First-principles data

When tin telluride (SnTe) in Cmcm (-1% axial strain in the [100] direction) is calculated with rev-vdW-DF2, the longest distance from Te to its first shell of neighbours is 3.203 Å and the mean transverse strain is 0.374 %. When VCr$_{3}$O$_{6}$ (vanadium chromium oxide) in R3 is calculated with PBE+U, the largest spin moment on one atom is 2.940 μB. We ran Stillinger-Weber (force field) on Zn$_{4}$S$_{3}$Se in P3m1 (under biaxial strain of +1% in the (0001) plane) and found that its volume is 20.8 Å³/atom. We ran GGA-PBE on NaLiTaNbO$_{6}$ in R3 (+1% axial strain in the [1$\bar{1}$00] direction) and found that its energy relative to the unstrained cell is 0.445 meV/atom and its uniaxial stress, positive in tension is 1.480 GPa. We ran PBE+U on EuCo$_{6}$Si$_{6}$ (europium cobalt silicide) in Immm and found that its theoretical gap between filled and empty bands at the mesh's k-points, which can be wider than the band gap (0 if under 0.1 eV) is 0.00 eV. When HfSi$_{3}$C$_{4}$ in P3m1 (3 GPa) is calculated with HSE06 hybrid DFT, the theoretical smallest direct gap is 1.598 eV. When Zn$_{6}$STe$_{5}$ in Cm is calculated with GGA-PBE, the lattice constant a is 15.86 Å, the lattice constant b is 4.274 Å, the lattice constant c is 10.18 Å, the density is 5.318 g/cm³, the mean distance to the nearest neighbour is 2.564 Å and the β of the conventional cell is 105.8 °. When LiNbO2 in P63/mmc (-3.6% uniaxial strain along [0001]) is calculated with GGA-PBE, the volume is 9.6 Å³/atom. In the lab, unstrained LiNbO2 (P63/mmc) shows a volume of 9.66 Å³/atom (diffraction). We ran PET-OMAD-S (machine-learned potential) on intermetallic LuRe$_{6}$Sn$_{6}$ in P6/mmm (under biaxial strain of +2.4% in the (0001) plane) and found that its volume is 19.0 Å³/atom. We ran r2SCANh on In$_{4}$As$_{3}$Sb in Pmm2 (remark: doubtful: it includes the strain energy of another functional's geometry) and found that its energy relative to the I-42m order is 3.286 meV/atom. When CdZn3Te4 in Cm (-2.25% biaxial strain in the (001) plane) is calculated with HSE06@PBE, the theoretical band gap is 1.90 eV. We ran WC on Cs4WSeO6 in P3 and found that its theoretical band gap is 2.29 eV. We ran GGA-PBEsol on intermetallic TaNbNi$_{2}$Al$_{4}$ in Cm and found that its lattice constant a is 8.925 Å, its lattice constant b is 3.764 Å, its lattice constant c is 7.571 Å, its density is 7.189 g/cm³, its mean distance to the nearest neighbour is 2.646 Å and its β of the conventional cell is 115.0 °. When Li$_{6}$CS in P$\bar{6}$m2 (under biaxial strain of +3% in the (0001) plane) is calculated with GGA-PBEsol, the density is 1.374 g/cm³, the shortest distance from C to its first shell of neighbours is 2.061 Å and the strain normal to the (0001) plane is -0.279 %. When intermetallic CoAgGa$_{2}$ in Amm2 is calculated with r2SCAN meta-GGA, the density of states within about 0.2 eV of the Fermi level is 0.445 states/eV per atom and the mean Fermi velocity is 5.692 10⁵ m/s. When Ga$_{3}$O$_{4}$ (gallium oxide) in Fd$\bar{3}$m is calculated with PET-OMat-S (machine-learned potential), the volume is 11.4 Å³/atom. When SrPbZr2O6 in Pmm2 (-1.2% uniaxial strain along [010]) is calculated with GGA-PBE, the theoretical smallest direct gap is 3.431 eV. When ZrSi$_{3}$C$_{2}$Ge$_{2}$ in P3m1 is calculated with GGA-PBEsol, the density is 4.863 g/cm³, the mean distance to the nearest neighbour is 2.128 Å, the lattice constant a is 3.116 Å, the lattice constant c is 14.00 Å and the mean distance from the Zr site to its 10 nearest neighbours is 2.990 Å. When Ge$_{4}$S$_{7}$Se in R3m is calculated with PET-MAD-S 1.6 (machine-learned potential) (remark: without LO-TO splitting), the highest zone-center phonon is 357 cm-1. We ran rSCAN on intermetallic NbMo$_{2}$ in P$\bar{3}$m1 ((0001)-plane biaxial strain: +3.6%, cell clamped out of plane) and found that its density of states within about 0.2 eV of the Fermi level is 0.534 states/eV per atom and its mean Fermi velocity is 7.165 10⁵ m/s. We ran LAK on NiHg in Pm-3m and found that its volume is 16.5 Å³/atom. In experiments on NiHg (P4/mmm), the volume is 13.99 Å³/atom (diffraction). We ran WC on Li$_{2}$NbAsO$_{6}$ in R$\bar{3}$ and found that its electron effective mass is 0.73 m_e. When a two-dimensional crystal of Mo$_{2}$S$_{3}$Se (uniaxially strained by -1.5% along a shortest lattice vector) is calculated with GGA-PBEsol, the hole mass (harmonic mean over directions) is 0.629 m_e, the energy relative to the unstrained cell is 2.922 meV/atom and the uniaxial stress, positive in tension is -2.054 N/m. We ran GGA-PBEsol on intermetallic CoAgAl$_{2}$ in P4mm and found that its volume is 14.1 Å³/atom. We ran GGA-PBEsol on Y$_{2}$TaNbO$_{8}$ (yttrium tantalum niobium oxide) in P$\bar{4}$m2 (under biaxial strain of -0.5% in the (100) plane) and found that its lattice constant c is 10.91 Å, its density is 5.550 g/cm³, its mean distance to the nearest neighbour is 2.005 Å, its shortest distance from O to its first shell of neighbours is 1.951 Å, its longest distance from O to its first shell of neighbours is 2.141 Å and its strain normal to the (100) plane is 0.329 %. When WMoN2 in Pmc21 is calculated with r2SCAN meta-GGA, the density of states within about 0.2 eV of the Fermi level is 0.346 states/eV per atom. We ran rigid-ion Morse (force field) on nickel oxide (NiO) in R$\bar{3}$m (-1.5% axial strain in the [11$\bar{2}$0] direction) and found that its volume is 9.1 Å³/atom. Measurements on unstrained NiO (Fm-3m) find a volume of 9.08 Å³/atom (diffraction). We ran SevenNet-l3i5 (machine-learned potential) on intermetallic Ga$_{2}$Ir in P4/mmm and found that its lowest optical phonon at the zone centre (negative if imaginary) is 48.14 cm⁻¹. When MoSSe in P$\bar{6}$m2 is calculated with GFN1-xTB (tight binding) (remark: doubtful: it relaxed to a cell whose proportions differ from the given one's by over 8%), the theoretical band gap is 0.66 eV. When MoSSe (Janus 1H monolayer, P3m1) is measured, the optical gap is 1.75 eV (monolayer, 77 K, photoluminescence). We ran HSE06@PBE on M-yttrium tantalate in C2/c and found that its theoretical band gap is 6.00 eV. Experiment gives it a band gap of 5.0 eV (transmittance). When GeSi5 in P3m1 (at 3 GPa) is calculated with GFN1-xTB (tight binding) (remark: without LO-TO splitting), the highest zone-center phonon is 469 cm-1. When WO3 in Pm-3m (-3% uniaxial strain along [110]) is calculated with GGA-PBEsol (remark: without LO-TO splitting), the highest zone-center phonon is 616 cm-1.